First-principles data

| compound | space group | case | theory | remark | result | measured |
|---|---|---|---|---|---|---|
| vacancy-ordered double perovskite rubidium hexachlorozirconate | Fm-3m, no. 225 | - | BEEF-vdW | - | calculated smallest direct gap 3.737 eV | - |
| (001)-oriented potassium tantalate surface | C2/c, no. 15 | d_slab = 10.5 Å | vdW-DF | - | calculated smallest direct gap 3.838 eV | bulk KTaO3 (Pm-3m): smallest direct gap = 4.15 eV (295 K, spectroscopic ellipsometry) |
| (11-20)-oriented Li6NCl3 surface | P-3m1, no. 164 | d_slab = 7.2 Å | PBEsol | - | calculated smallest direct gap 1.655 eV | - |
| (100)-oriented Cd4AsSe2I surface | I-42m, no. 121 | d_slab = 12.4 Å | r2SCAN | - | calculated smallest direct gap 1.404 eV | - |
| lithium orthotantalate | C2/m, no. 12 | - | r2SCAN | - | calculated smallest direct gap 3.240 eV | Li3TaO4 (alloy, Fm-3m): smallest direct gap = 4.95 eV (diffuse reflectance) |
| (100)-oriented zircon-type bismuth vanadate surface | - | d_slab = 11.0 Å | HISS+SOC | - | calculated smallest direct gap 4.062 eV | - |
| (100)-oriented InGaNSb surface | Pmn2_1, no. 31 | d_slab = 7.6 Å | HISS | - | calculated smallest direct gap 1.822 eV | - |
| (111)-oriented Rb2PdF6 surface | Fm-3m, no. 225 | d_slab = 19.8 Å | HSE06 | - | calculated smallest direct gap 4.743 eV | - |
| (110)-oriented MgZrIrAl surface | F-43m, no. 216 | d_slab = 4.5 Å | HSEsol | - | calculated smallest direct gap 0.446 eV | - |
| Cd2Hg2ZnS5 | I-4m2 | (100) surface, 6.1 Å film | HSE06 | - | calculated smallest direct gap 2.185 eV | - |
| ordered MoS0.6Se1.4 | Cm, no. 8 | two-dimensional crystal, 2L | HSE06+D3(BJ) | - | calculated smallest direct gap 1.900 eV; reciprocal of the direction-averaged inverse hole effective mass 1.135 m_0 | - |
| MgBe2Zn2S5 | R3m | (11-20) surface, 5.5 Å film | PBEsol | - | calculated smallest direct gap 2.482 eV | - |
| RbVO3 | Pbcm | (010) surface, 11.3 Å film | BLYP | - | calculated smallest direct gap 2.938 eV | bulk RbVO3 (Pbcm): band gap = 3.1 eV (powder, 295 K, diffuse reflectance) |
| (110)-oriented ScCuSnS3 surface | Cmc2_1, no. 36 | d_slab = 7.2 Å | HSE06 | - | calculated smallest direct gap 2.249 eV | - |
| HfSn2Se6 | R-3, no. 148 | two-dimensional crystal, 2L | mBEEF | - | calculated smallest direct gap 0.946 eV | - |
| InAl2NAs2 | - | slab model of the (11-20) surface, thickness: approx. 8 Å, indexing: ordered cell, substitution: P for outermost As | HSE06 | - | calculated smallest direct gap 1.651 eV | - |
| (110)-oriented AgHS surface | Ama2, no. 40 | d_slab = 8.6 Å | HSE06 | - | calculated smallest direct gap 2.869 eV | - |
| (11-20)-oriented CdZn3S2Te2 surface | P3m1, no. 156 | d_slab = 6.2 Å | HISS+SOC | - | calculated smallest direct gap 2.899 eV | - |
| CaSb2O4 | C2/m, no. 12 | two-dimensional crystal, 2L | r²SCAN+D3(BJ) | - | calculated smallest direct gap 3.396 eV | - |
| AsSe2 | C2/m, no. 12 | two-dimensional crystal, 3L | HSE06+D3 | - | calculated smallest direct gap 1.589 eV | - |
| (100)-oriented ordered Cd0.8Hg0.2O surface | C2/m, no. 12 | d_slab = 9.6 Å | HSE06 | doubtful | calculated smallest direct gap 0.494 eV | - |
| Cs2AgVS4 | Fddd, no. 70 | - | LDA | - | calculated smallest direct gap 1.571 eV | - |
| BaHfP2 | R-3m | (11-20) surface, 3.9 Å film | HSE12 | - | calculated smallest direct gap 1.991 eV | - |
| (010)-oriented Pb4SnSe4Te surface | Cm, no. 8 | d_slab = 4.3 Å | PBEsol | - | calculated smallest direct gap 1.309 eV | bulk Pb4SnSe4Te (alloy, Fm-3m): band gap = 0.14 eV (300 K, handbook value) |